{"compound": "Al2BiLaO6", "space_group": "P42/mcm", "system": "-3% (001) biaxial strain", "method": "r2SCAN", "volume per atom [A^3/atom]": 10.4}
{"compound": "Co2PdFe", "space_group": "I4/mmm", "system": "+2.4% (001) biaxial strain", "method": "EAM (force field)", "volume per atom [A^3/atom]": 12.4}
{"compound": "Ti2ZrHfO8", "space_group": "I-4m2", "method": "MACE-MPA-0 (machine-learned potential)", "volume per atom [A^3/atom]": 12.5}
{"compound": "MgAl2O4 (magnesium aluminum oxide)", "space_group": "R3m", "measured": "MgAl2O4 (Fd-3m): volume 9.42 Å³/atom (diffraction)", "method": "MACE-MPA-0 (machine-learned potential)", "volume per atom [A^3/atom]": 9.7}
{"compound": "GaIn3P4", "space_group": "R3m", "method": "GFN1-xTB (tight binding)", "volume per atom [A^3/atom]": 25.3}
{"compound": "In4CdMgTe8", "space_group": "F-43m", "method": "PBE", "volume per atom [A^3/atom]": 34.3}
{"compound": "MoW2TiS8", "space_group": "P3m1", "method": "optB88-vdW", "volume per atom [A^3/atom]": 18.5}
{"compound": "PdPtSi2", "space_group": "P21/m", "system": "-2% (001) biaxial strain", "method": "MACE-MPA-0 (machine-learned potential)", "volume per atom [A^3/atom]": 14.7}
{"compound": "rock-salt lead(II) telluride", "space_group": "Fm-3m", "measured": "volume 33.73 Å³/atom (diffraction)", "method": "r2SCAN+rVV10", "volume per atom [A^3/atom]": 34.3}
{"compound": "CoFeMn2", "space_group": "Pmmm", "system": "+1.5% (001) biaxial strain", "method": "SevenNet-l3i5 (machine-learned potential)", "remark": "doubtful: it relaxed to a cell whose proportions differ from the given one's by over 8%", "volume per atom [A^3/atom]": 10.9}
{"compound": "Ca2HfTeO6", "space_group": "C2/m", "method": "SevenNet-l3i5 (machine-learned potential)", "volume per atom [A^3/atom]": 13.7}
{"compound": "Co6FeMn", "space_group": "P4/mmm", "method": "MACE-MPA-0 (machine-learned potential)", "volume per atom [A^3/atom]": 11.3}
{"compound": "Ga4PAsSb2", "space_group": "Cm", "system": "+1.6% biaxial strain in the (001) plane", "method": "PW91", "volume per atom [A^3/atom]": 26.4}
{"compound": "PtSi (platinum silicide)", "space_group": "Pm-3m", "measured": "PtSi (Pnma): volume 14.95 Å³/atom (diffraction)", "method": "PBE", "volume per atom [A^3/atom]": 14.6}
{"compound": "Al16Co7Sc6", "space_group": "Fm-3m", "method": "PBE", "volume per atom [A^3/atom]": 15.1}
{"compound": "CuGe2", "space_group": "I4/mcm", "system": "relaxed from I4/mcm", "method": "PET-OMat-S (machine-learned potential)", "volume per atom [A^3/atom]": 16.3}
{"compound": "NiAl", "space_group": "R-3m", "system": "+1.5% (0001) biaxial strain", "measured": "unstrained NiAl (Pm-3m): volume 11.96 Å³/atom (diffraction)", "method": "EAM (force field)", "volume per atom [A^3/atom]": 12.5}
{"compound": "MoWN2", "space_group": "Cc", "system": "+1.5% (010) biaxial strain", "method": "MACE-MPA-0 (machine-learned potential)", "remark": "doubtful", "volume per atom [A^3/atom]": 10.1}
{"compound": "Sr2BaO3", "space_group": "P-3m1", "system": "17% unlike-species pairs, P3m1 ordering", "method": "rigid-ion Morse (force field)", "volume per atom [A^3/atom]": 18.2}
{"compound": "SiO2 (silicon dioxide)", "space_group": "I4/mmm", "measured": "SiO2 (P3121): volume 12.56 Å³/atom (diffraction)", "method": "r2SCAN", "volume per atom [A^3/atom]": 17.4}
{"compound": "Cu3Ge (copper germanide)", "space_group": "P-6m2", "system": "-0.75% (0001) biaxial strain", "method": "PBE", "volume per atom [A^3/atom]": 13.4}
{"compound": "monoclinic barium bismuthate", "space_group": "C2/m", "system": "+1.2% (010) biaxial strain", "measured": "unstrained BaBiO3 (C2/m): volume 16.35 Å³/atom (diffraction)", "method": "PBEsol", "volume per atom [A^3/atom]": 16.6}
{"compound": "PtCs2C2", "space_group": "P-3m1", "system": "-2.25% (10-10) biaxial strain", "measured": "unstrained PtCs2C2 (P-3m1): volume 28.71 Å³/atom (diffraction)", "method": "AM05", "volume per atom [A^3/atom]": 28.5}
{"compound": "ScB3N4", "space_group": "C2/m", "method": "r2SCAN+D3(BJ)", "volume per atom [A^3/atom]": 10.0}